Simulation summary

We ran DFT-r2SCAN on Au₂Bi [Fd3̄m, No. 227] and found that its Voigt-Reuss-Hill Poisson ratio ν_VRH is 0.409, its longitudinal sound velocity v_l (polycrystalline) is 3.021 km/s, its transverse sound velocity v_t of the polycrystalline aggregate is 1.186 km/s and its Debye temperature from elastic constants is 143.3 K. In the lab, it shows a Debye temperature of 153 K (cubic Laves phase, single crystal, calorimetric, low-temperature heat capacity).

When SnSi₂CGe₂ [P3m1, No. 156] is calculated with DFT-PBEsol, the formation energy is 0.37 eV per atom.

We ran MACE-MPA-0 (machine-learned potential) on ζ′-Ag₂Ga (6 GPa) and found that its V/N is 16.3 Å3/atom.

When Al₃AsSb₂ [Imm2, No. 44] is calculated with DFT-PBEsol, the formation energy is -0.20 eV per atom.

When AgNO₃ [R3m, No. 160] is calculated with SevenNet-l3i5 (machine-learned potential), the V/N is 13.4 Å3/atom. Measurements on AgNO3 (Pbca) find a volume of 12.97 Å³/atom (diffraction).

We ran MACE-MPA-0 (machine-learned potential) on CaAl₂HfO₆ [P4/mmm, No. 123] and found that its V/N is 10.0 Å3/atom.

We ran PET-OMAD-S (machine-learned potential) on Ca₂InSb [Amm2, No. 38] (remark: without LO-TO splitting) and found that its highest-frequency Γ mode without LO–TO splitting is 174 cm⁻¹.

When In8N5P3 [P3m1] (+3% biaxial strain in the (0001) plane, other dimensions held) is calculated with DFT-PBE, the mean NN distance is 2.307 Å, the shortest bond length from In to its first coordination sphere is 2.196 Å and the maximum distance from In to its first-shell neighbors is 2.595 Å.

We ran SevenNet-0 (machine-learned potential) on RhNi₃CuAl₅ [P4mm, No. 99] and found that its elastic constant C44 is 43.87 GPa, its Voigt-Reuss-Hill Poisson ratio ν_VRH is 0.406, its longitudinal sound velocity v_l (polycrystalline) is 5.641 km/s, its transverse sound velocity v_t of the polycrystalline aggregate is 2.243 km/s and its Debye temperature from elastic constants is 324.7 K.

We ran GFN1-xTB (tight binding) on zinc-blende GaAs [F4̄3m, No. 216] (biaxial ε_∥ = -1.5%, (001) plane) and found that its V/N is 23.7 Å3/atom. Experiment gives unstrained GaAs (F-43m) a volume of 22.59 Å³/atom (diffraction).

We ran MACE-MPA-0 (machine-learned potential) on MgAs₂O₆ [P4₂/mnm, No. 136] and found that its lowest ω_opt(Γ) (< 0 if imaginary) is 113.0 cm⁻¹.

When TaP [P6̄m2, No. 187] (biaxial ε_∥ = +2.4%, (0001) plane) is calculated with PET-OMat-S (machine-learned potential), the V/N is 16.5 Å3/atom.

When Ag₃Cu₃In₂ [Pmm2, No. 25] is calculated with DFT-PBEsol, the near-Fermi-level density of states (DOS, window half-width ≈ 0.2 eV) is 0.298 states/eV per atom.

When an ultrathin sheet of SnS₂ is calculated with PBE+SOC, the calculated bandgap energy is 1.65 eV.

We ran DFT-PBEsol on Si3CGe2 [Imm2] (+4.5% biaxial strain in the (001) plane, other dimensions held) and found that its near-Fermi-level density of states (DOS, window half-width ≈ 0.2 eV) is 0.081 states/eV per atom, its elastic strain energy is 46.30 meV per atom and its half-trace of the in-plane stress tensor (compression negative) is 9.011 GPa.

We ran DFT-PBEsol on Sn₃Ge₃Si₂ [P3m1, No. 156] (+1% (112̄0) biaxial strain, out-of-plane dimension fixed) and found that its calculated bandgap energy is 0.00 eV.

We ran rev-vdW-DF2 on W₃MoS₅Se₃ [Pm, No. 6] (2 GPa) and found that its V/N is 18.3 Å3/atom.

When WRu₂Al [Fm3̄m, No. 225] is calculated with DFT-PBE, the near-Fermi-level density of states (DOS, window half-width ≈ 0.2 eV) is 1.031 states/eV per atom and the average electron speed at the Fermi level is 2.451 10⁵ m/s.

When AgCuS [P4/nmm, No. 129] (12 GPa) is calculated with DFT-PBEsol, the ΔV/V_0 is -8.888 %.

When Zr₃HfO₈ [P4̄m2, No. 115] (biaxial ε_∥ = +1.5%, (001) plane) is calculated with GW (G0W0 from PBE), the calculated bandgap energy is 5.34 eV.

We ran DFT (LDA) on SrCaZr₂O₆ [P4/mmm, No. 123] (lattice fixed to that of SrCaTi₂O₆) and found that its calculated minimum direct energy gap is 3.385 eV.

When Li₂CuClBr₂ [P3m1, No. 156] is calculated with PBE+D3(BJ), the calculated bandgap energy is 2.20 eV.

We ran PET-OMat-S (machine-learned potential) on TiIrCoAl [Pmmm, No. 47] and found that its isotropic shear modulus μ (Hill approximation) is 80.03 GPa, its polycrystalline Young's modulus (Hill) is 210.2 GPa, its Voigt-Reuss-Hill Poisson ratio ν_VRH is 0.313, its longitudinal sound velocity v_l (polycrystalline) is 5.451 km/s, its transverse sound velocity v_t of the polycrystalline aggregate is 2.842 km/s and its Debye temperature from elastic constants is 396.1 K.

When KNa₂PS₄ [I4̄2m, No. 121] is calculated with DFT (LDA), the elastic constant C44 is 9.13 GPa.